crystal, symmetry, system, method, remark, result, experimental value
wurtzite zinc sulfide, -, -, Stillinger-Weber (force field), -, isotropic shear modulus μ (Hill approximation) 22.24 GPa; Hill Young's modulus EH 61.03 GPa; second-order elastic constant C11 111.2 GPa; second-order elastic constant C12 64.92 GPa; second-order elastic constant C13 63.10 GPa; second-order elastic constant C33 111.3 GPa, "shear modulus = 33.3 GPa (single crystal), Young's modulus = 87.3 GPa (single crystal), C11 = 124 GPa (wurtzite (2H), single crystal, 298 K), C12 = 59 GPa (single crystal, ultrasonic), C13 = 50.9 GPa, C33 = 140 GPa (single crystal, ultrasonic)"
lithium metaarsenate, R-3c, -, GGA-PBEsol, -, a 5.116 Å; unit cell dimension c 14.57 Å; density ρ 3.919 g/cm³; mean NN distance 1.755 Å; d_min(Li–first shell) 2.109 Å; first-shell Li bond distance (max.) 2.109 Å, "LiAsO3 (C2/c): density = 3.66 g/cm³ (single crystal, pycnometry)"
Al3Cu2, P-3m1, -, GGA-PBE, -, N(E) within ~0.2 eV of EF 0.265 states/eV per atom, -
Hf₂ZrTaSe₈, -, "2D slab, +0.5% uniaxial strain in its plane, at right angles to a shortest lattice vector", GGA-PBEsol, -, N(E) within ~0.2 eV of EF 0.312 states/eV per atom; ΔE vs. the undeformed cell 0.222 meV/atom; uniaxial stress (tension positive) 0.352 N/m, -
CdZnSeTe, Pmm2, +1% biaxial strain in the (001) plane, PET-MAD-S 1.6 (machine-learned potential), without LO-TO splitting, maximum zone-center phonon frequency (no LO-TO splitting) 181 cm⁻¹, -
La₃Hg, P6₃/mmc, -, PET-OMat-S (machine-learned potential), -, enthalpy of formation -0.2 eV atom⁻¹, -
Sr₂TiSnO₆, P4/mmm, -, rigid-ion Morse (force field), -, compression modulus 161 GPa, -
ordered ZrBr₂.₅Cl₁.₅, P1, "+2.4% biaxial strain in the (010) plane, other dimensions held", PBE+D3(BJ), doubtful, electron effective mass m* 2.96 m_0, -
bismuth tantalate, Cmmm, -, PW91, -, enthalpy of formation -2.2 eV atom⁻¹, -
AlSb, F-43m, -1.5% biaxial strain in the (001) plane, GGA-PBEsol, -, V/N 29 Å³ per atom, unstrained AlSb (F-43m): volume = 28.86 Å³/atom (diffraction)
zinc germanium nitride, P2₁/c, -, GGA-PBEsol, -, V/N 12 Å³ per atom, ZnGeN2 (Pna21): volume = 11.40 Å³/atom (diffraction)
GaAlP2, R3m, -, GLLB-SC, -, mh* (harmonic average over directions) 0.294 m_0, -